formula; symmetry; system; functional; remark; result; lab value
Cd6SeSTe4; P3, no. 143; -; HSE06@PBE; -; calculated electronic band gap 1.1 eV; -
ordered GaSe0.75S0.25; P3m1, no. 156; Si substituting for Ga (site 3 of 4), dopant: Si, 25%; r²SCAN+D3(BJ); doubtful; "total magnetization of the cell 0.118 Bohr magnetons; largest single-site spin moment (m_max) 0.023 Bohr magnetons"; -
rutile VO2; P42/mnm; (100) surface, 6.8 Å film; CHGNet 0.3.0 (machine-learned potential); -; specific surface energy 0.5 J/m^2; -
K4HgAsP; R3m, no. 160; -; PET-MAD-S 1.6 (machine-learned potential); -; "isotropic shear modulus μ (Hill approximation) 7.31 GPa; E_Hill 19.21 GPa; largest normal-mode wavenumber at the simulation cell's Brillouin-zone center 322.2 1/cm; enthalpy of mixing ΔH_mix from the R-3m end members K4HgAs2 and K4HgP2 0.708 meV/atom; Voigt-Reuss-Hill Poisson ratio ν_VRH 0.313; longitudinal wave velocity of the polycrystalline aggregate 3.000 km/s"; -
ScAl2BiO6; R3, no. 146; -; MACE-MPA-0 (machine-learned potential); -; "elastic constant C44 77.73 GPa; largest normal-mode wavenumber at the simulation cell's Brillouin-zone center 704.8 1/cm; enthalpy of mixing ΔH_mix from the R3 end members Sc3BiO6 and Al3BiO6 -29.97 meV/atom; Voigt-Reuss-Hill Poisson ratio ν_VRH 0.257; longitudinal wave velocity of the polycrystalline aggregate 6.511 km/s; polycrystalline transverse sound velocity 3.723 km/s"; -
ordered Mg1.5Zn1.5Al2N4; C2, no. 5; -; PBE+D3; -; calculated electronic band gap 2.0 eV; -
zinc-blende CdTe; F-43m; -; PBE0@PBE; -; calculated direct band gap 2.181 eV; band gap = 1.5 eV (bulk)
rock salt TiC; Fm-3m, no. 225; (001) facet, 8.6 Å thick film; r²SCAN+rVV10; -; workfunction 4.5 eV; work function = 3.8 eV ((001) face, experiment quoted from Oshima et al.)
CaMg2Bi2; P-3m1; (11-20) surface, 7.2 Å film; GGA-PBE; -; calculated direct band gap 0.401 eV; -
Na2CuO2; Immm, no. 71; (010) facet, 4.5 Å thick film; GGA-PBE; -; "mean nearest-neighbour (NN) spacing 2.073 Å; slab thickness between the outermost nuclei 2.478 Å; shortest interatomic contact 1.965 Å"; -
ordered WS1.75Se0.25; P3m1, no. 156; As substituting for S (site 7 of 7), substitution level 1/21; GFN1-xTB (tight binding); doubtful: it relaxed to a cell whose proportions differ from the given one's by over 8%; "calculated largest energy gap near the Fermi level 0.916 eV; calculated gap between the highest occupied and lowest unoccupied levels 0.000 eV"; -
ZrTiSi2; P21/m; -; GGA-PBEsol; -; volume 16 Å3/atom; -
ordered Sn0.25Si0.75O2; P2, no. 3; -; PBE+D3; doubtful: it includes the strain energy of another functional's geometry; enthalpy of mixing ΔH_mix from the Pbcn end members SnO2 and SiO2 82.21 meV/atom; -
Ge3C; Cm, no. 8; Al substituting for Ge (site 7 of 9), dopant: Al, 11.1%; r2SCAN meta-GGA; -; calculated gap between the highest occupied and lowest unoccupied levels 0.000 eV; -
ordered SrCa2Sn0.5Ge0.5O; Cmmm, no. 65; -; SevenNet-0 (machine-learned potential); -; volume 24 Å3/atom; -
Ba2ZrHfO6; P4/mmm; neutral O vacancy (next to 2 Zr), 30-atom cell; LAK; -; "calculated largest energy gap near the Fermi level 2.880 eV; calculated gap between the highest occupied and lowest unoccupied levels 0.712 eV"; -
InGaSTe; Pmn21; (100) surface, 8.2 Å film; rSCAN; -; conduction band minimum below the vacuum level 5.0 eV; -
orthorhombic tridymite (SiO2); C2221, no. 20; -; PBE+D3; -; calculated direct band gap 5.625 eV; SiO2 (P42/mnm): optical gap = 8.75 eV (single crystal, 290 K, optical absorption threshold)
Al5PAs4; Cm; Ge substituting for Al (site 1 of 5), 1 in 15; HSE06 hybrid DFT; doubtful; "total magnetization of the cell 0.500 Bohr magnetons; largest single-site spin moment (m_max) 0.064 Bohr magnetons"; -
ordered Ga0.875Al0.125P0.75Sb0.25; Pm, no. 6; neutral antisite Sb on the Ga sublattice (site 6 of 7), 32-atom supercell, elemental reference states; MACE-MPA-0 (machine-learned potential); -; E_f 1.6 eV; -
GaAl2AsSb2; Imm2, no. 44; -; GGA-PBEsol; without LO-TO splitting; highest-frequency Γ mode without LO–TO splitting 347 1/cm; -
ordered WS0.5Se1.5; Pmc21, no. 26; sheet, layer count 2; r2SCAN meta-GGA; doubtful; IP 5.5 eV; -
ordered Sn0.25Si0.25Ge0.5; R3m, no. 160; -; PBE+D3; doubtful: it includes the strain energy of another functional's geometry; E_form 0.1 eV/atom; -
ε-FeSi; P213; (001) surface, 11.2 Å film; MS2; doubtful; calculated electronic band gap 0.0 eV; bulk FeSi (P213): band gap = 0.06 eV (electrical transport)
ordered In0.5AlGa0.5O3; R3, no. 146; -; GGA-PBE; -; effective mass of electrons 0.30 mₑ; -
ordered Mo0.25W0.75S2; -; sheet; HSEsol; doubtful: it includes the strain energy of another functional's geometry; enthalpy of mixing from the two-dimensional end members WS2 and MoS2 of the same structure type -1.525 meV/atom; -
KI; Immm, no. 71; Se substituting for I, 1-in-16 doping, with -2.25% equibiaxial strain parallel to (110); DFT-LDA; doubtful: it includes the strain energy of another functional's geometry; substitutional energy 3.3 eV; -
SrH2; Fm-3m; -; PBE+D4; -; volume 16 Å3/atom; SrH2 (Pnma): volume = 14.93 Å³/atom (293 K, diffraction)
Li3PS4; I-42m, no. 121; (100) facet, 13.9 Å thick film; GGA-PBEsol; -; "mean nearest-neighbour (NN) spacing 2.165 Å; slab thickness between the outermost nuclei 13.43 Å; shortest interatomic contact 2.017 Å"; -
ordered Hg0.2Mg0.8Te; I-4, no. 82; -; r2SCAN meta-GGA; -; "cell length a 10.25 Å; unit-cell edge length c 6.483 Å; crystal density 4.564 g/cm^3; mean nearest-neighbour (NN) spacing 2.799 Å; shortest interatomic contact 2.792 Å"; -
B3 BeTe; -; (110) facet, 6.0 Å thick film; DFT-LDA; -; calculated electronic band gap 1.1 eV; bulk BeTe (F-43m): band gap = 2.8 eV
Sc3Cu2AuSi3; Amm2, no. 38; -; GGA-PBEsol; -; "mean density of states in a window of roughly ±0.4 eV centred on EF 0.258 states/eV per atom; enthalpy of mixing ΔH_mix from the P31m end members ScCuSi and ScAuSi -5.477 meV/atom"; -